## LaAuPd2 (R3m)
SevenNet-0 (machine-learned potential) results
remark: without LO-TO splitting
highest zone-center phonon frequency: 165 cm⁻¹

## ordered In0.75Al0.25As0.5Sb0.5 (Pmm2), uniaxial [010] strain of +2%
GAM results
remark: without LO-TO splitting
highest zone-center phonon frequency: 294 cm⁻¹

## BaIn5 (P6/mmm)
HSE06 results
remark: without LO-TO splitting
highest zone-center phonon frequency: 126 cm⁻¹

## CaScCu2Ge2 (P-3m1)
MACE-MPA-0 (machine-learned potential) results
remark: without LO-TO splitting
highest zone-center phonon frequency: 220 cm⁻¹

## ZrSn2Se6 (P-3m1)
r2SCAN+D3(BJ) results
remark: without LO-TO splitting
highest zone-center phonon frequency: 262 cm⁻¹

## Rb2TlInBr4 (P2/m)
PBEsol results
remark: without LO-TO splitting
highest zone-center phonon frequency: 92 cm⁻¹

## ordered In0.5Ga0.25Al0.25P0.75Sb0.25 (Cm), ε_biax = -1% in the (001) plane
PET-OMAD-S (machine-learned potential) results
remark: without LO-TO splitting
highest zone-center phonon frequency: 388 cm⁻¹

## AuZn2Al6 (P-62m)
HSE06 results
remark: without LO-TO splitting
highest zone-center phonon frequency: 297 cm⁻¹

## sodium hydrosulfide (NaHS) (P2_1/m)
r2SCAN results
remark: without LO-TO splitting
highest zone-center phonon frequency: 2636 cm⁻¹

## KRb3Pd2H4 (Amm2)
MACE-MPA-0 (machine-learned potential) results
remark: without LO-TO splitting
highest zone-center phonon frequency: 1688 cm⁻¹

## zinc pyroarsenate (Zn2As2O7) (C2/c)
r2SCAN results
remark: without LO-TO splitting
highest zone-center phonon frequency: 954 cm⁻¹

## CsAgOsO4 (I-4)
PBEsol results
remark: without LO-TO splitting
highest zone-center phonon frequency: 853 cm⁻¹

## YAg2Si2 (I4/mmm)
HSE06 results
remark: without LO-TO splitting
highest zone-center phonon frequency: 488 cm⁻¹

## magnesium metastannate (MgSnO3) (P2_1/m), keeping the MgGeO3 lattice
rVV10 results
remark: without LO-TO splitting
highest zone-center phonon frequency: 777 cm⁻¹

## NiSi2P3 (Imm2), uniaxial [100] strain of +2%
PBEsol results
remark: without LO-TO splitting
highest zone-center phonon frequency: 502 cm⁻¹

## HfPtO4 (I4_1md), keeping the GePtO4 lattice
SevenNet-l3i5+D3(BJ) (machine-learned potential) results
remark: without LO-TO splitting
highest zone-center phonon frequency: 955 cm⁻¹

## MgScAuCu (F-43m)
PBEsol results
remark: without LO-TO splitting
highest zone-center phonon frequency: 265 cm⁻¹

## KAuTe2 (P4/mbm)
r2SCAN results
remark: without LO-TO splitting
highest zone-center phonon frequency: 180 cm⁻¹

## NaCd2AlS4 (I-42m)
PBEsol results
remark: without LO-TO splitting
highest zone-center phonon frequency: 438 cm⁻¹

## K4H2ClBr (P2/m), ε_biax = +3% in the (001) plane
PBEsol+D3 results
remark: without LO-TO splitting
highest zone-center phonon frequency: 583 cm⁻¹

## Pb3CdS4 (R-3m)
r2SCAN results
remark: without LO-TO splitting
highest zone-center phonon frequency: 247 cm⁻¹

## TiNbSn2As2 (P4mm)
HSE06 results
remark: without LO-TO splitting
highest zone-center phonon frequency: 294 cm⁻¹

## LaYAg2 (P4/mmm)
PET-OMat-S (machine-learned potential) results
remark: without LO-TO splitting
highest zone-center phonon frequency: 129 cm⁻¹

## reidite (ZrSiO4) (I41/a), at 5 GPa
PBEsol results
remark: without LO-TO splitting
highest zone-center phonon frequency: 891 cm⁻¹
lab value: ZrSiO4 (I41/a) at ambient pressure: highest zone-centre phonon 887 cm⁻¹ (298 K, Raman)

## La4O (Pm-3m)
vdW-DF3-opt2 results
remark: without LO-TO splitting
highest zone-center phonon frequency: 270 cm⁻¹

## ordered MgAs0.5P1.5 (C2)
PBEsol results
remark: without LO-TO splitting
highest zone-center phonon frequency: 426 cm⁻¹

## SrZn2F6 (P-31m)
PET-MAD-S 1.6 (machine-learned potential) results
remark: without LO-TO splitting
highest zone-center phonon frequency: 448 cm⁻¹

## RuPtAl2 (P4/mmm)
PBEsol results
remark: without LO-TO splitting
highest zone-center phonon frequency: 337 cm⁻¹

## Mg4SnS4Te (R3m)
PET-OMat-S (machine-learned potential) results
remark: without LO-TO splitting
highest zone-center phonon frequency: 340 cm⁻¹

## CoMo (Pm-3m)
PET-OMat-S (machine-learned potential) results
remark: not the ground state; without LO-TO splitting
highest zone-center phonon frequency: 111 cm⁻¹

## FeGa2Te4 (P-42m), uniaxial [001] strain of -3.6%
r2SCAN results
remark: not the ground state; without LO-TO splitting
highest zone-center phonon frequency: 226 cm⁻¹

## LaPdSn (P-62m), uniaxial [11-20] strain of +3%
PBEsol results
remark: without LO-TO splitting
highest zone-center phonon frequency: 172 cm⁻¹